First-principles data

CrAl3, (0001) film, about 9 Å thick, with Zn for the outermost Al by HSE12s -> theoretical E<sub>g</sub> 0.00 eV
Ag2CdSnS2Se2 in Fmm2, Zn substituting for Ag, 12.5% Zn by HSE -> theoretical energy separation between the highest filled and lowest empty states 0.000 eV
SnGe<sub>4</sub>S<sub>2</sub>Te<sub>3</sub> in Cm by HSE -> theoretical max. energy gap near E<sub>F</sub> 0.510 eV, theoretical energy separation between the highest filled and lowest empty states 0.510 eV
calcium yttrium tin oxide CaY<sub>2</sub>SnO<sub>6</sub> in R3, Sc incorporated on the Ca sublattice, 1/4 substitution by HSE -> theoretical max. energy gap near E<sub>F</sub> 4.844 eV, theoretical energy separation between the highest filled and lowest empty states 0.000 eV
SnSe in P21/m, sheet, 2 layers by rVV10 (remark: doubtful: the cells may differ in a second way, such as a distortion that only some of them made, so their differences needn't come from the stated change) -> conduction band minimum below the vacuum level 3.73 eV; vs measured: SnSe (orthorhombic (GeS-type, Pnma)): electron affinity 4.03 eV ((100) face, photoemission plus optical absorption)
Sc<sub>4</sub>P<sub>3</sub>N in Pm-3m by PET-OMat-S (machine-learned potential) -> VRH shear modulus G 67.30 GPa, Young's modulus (Voigt–Reuss–Hill average) 167.9 GPa, highest Gamma-point phonon wavenumber of the calculated cell 368.4 cm-1, ν (Hill average) 0.247, speed of sound (longitudinal, polycrystalline) 7.606 km/s, polycrystalline transverse sound velocity 4.406 km/s
Zr-Pt-Ni compound Zr<sub>2</sub>PtNi in Pmn2<sub>1</sub> by HSE -> atomic volume 17.8 Å^3/atom
ordered Ga<sub>0.2</sub>Al<sub>0.8</sub>N in I-4 by HSEsol -> theoretical E<sub>g</sub> 4.51 eV
La-Mg-In compound La<sub>4</sub>MgIn<sub>3</sub> in R-3m by r²SCAN -> enthalpy of formation -0.53 eV per atom
Co-Au-Ag-In compound CoAu<sub>2</sub>AgIn in P3m1, Ru incorporated on the Co sublattice, 1/6 substitution by PBEsol+DMFT -> largest persistent d-electron local moment in the paramagnet 1.073 μ_B, largest unscreened (instantaneous) d-shell local moment 1.644 μ_B
A15 Nb<sub>3</sub>Te, I incorporated on the Te sublattice, 1/8 substitution by TM (remark: doubtful: it includes the strain energy of another functional's geometry) -> substitution energy 2.01 eV
lithium lanthanum arsenide Li<sub>3</sub>LaAs<sub>2</sub>, film with its surfaces parallel to the (10-10) planes, ≈11 Å thick, Li → Cu substitution at the outermost Li sites by HSEsol -> theoretical E<sub>g</sub> 0.67 eV
Sc-Co-In compound ScCoIn<sub>5</sub> in P4/mmm, neutral antisite Sc on the Co sublattice, periodic cell with 28 atoms by r²SCAN -> near-Fermi-level density of states (DOS, window half-width ≈ 0.4 eV) 0.491 states/eV per atom
thortveitite-type In<sub>2</sub>Ge<sub>2</sub>O<sub>7</sub>, Te incorporated on the Ge sublattice, 1/6 substitution by DD-PBE0 -> theoretical max. energy gap near E<sub>F</sub> 3.549 eV, theoretical energy separation between the highest filled and lowest empty states 3.549 eV; vs measured: undoped In2Ge2O7 (C2/m): band gap 4.43 eV
Co-Pd-Al compound CoPd<sub>2</sub>Al<sub>3</sub> in P4/mmm, Fe incorporated on the Co sublattice, 1/4 substitution by r²SCAN (remark: doubtful) -> substitution energy 0.55 eV
Ir-Pt compound Ir<sub>3</sub>Pt in R-3m, (11-20)-oriented surface, 4.1 Å thick film by r²SCAN -> average nearest-neighbour interatomic distance 2.576 Å, film thickness t from the outermost nuclear positions 2.716 Å, separation of the closest pair of atoms 2.467 Å
Mg<sub>3</sub>Zn<sub>5</sub>S<sub>7</sub>Se in P3m1, Cd incorporated on the Zn sublattice (site 5 of 5), 1/15 substitution by GGA-PBEsol -> substitution energy 0.35 eV
Pb2GeBr6 in P-31m, Sb substituting for Pb, 1 in 6 by r²SCAN (remark: doubtful: it includes the strain energy of another functional's geometry) -> substitution energy 2.76 eV
V-Co-Ir compound V<sub>6</sub>Co<sub>5</sub>Ir in Immm by PET-OMat-S (machine-learned potential) -> K<sub>0</sub> 191 GPa
niobium sulfide NbS in P-3m1, Bi incorporated on the Nb sublattice, 1/18 substitution by DFT-LDA -> near-Fermi-level density of states (DOS, window half-width ≈ 0.4 eV) 0.613 states/eV per atom
Ni-Cu compound NiCu<sub>8</sub> in I4/mmm by GGA-PBEsol -> K<sub>0</sub> 176 GPa
InGa<sub>4</sub>BP<sub>6</sub> in P1, neutral P vacancy (site 4 of 6), periodic cell with 24 atoms by r²SCAN (remark: doubtful) -> net spin magnetisation per cell 0.444 μ_B, maximum spin magnetic moment on a single atom 0.044 μ_B
Ba-Au-Cu compound BaAuCu in P-6m2, Zn incorporated on the Au sublattice, 1/8 substitution by DFT-LDA (remark: doubtful: it includes the strain energy of another functional's geometry) -> substitution energy 1.02 eV
La2Pt3NiIn2 in P3m1 by r²SCAN -> unit-cell edge length a 4.591 Å, unit-cell parameter c 9.544 Å, D<sub>calc</sub> 10.97 g cm⁻³, average nearest-neighbour interatomic distance 2.775 Å, separation of the closest pair of atoms 2.681 Å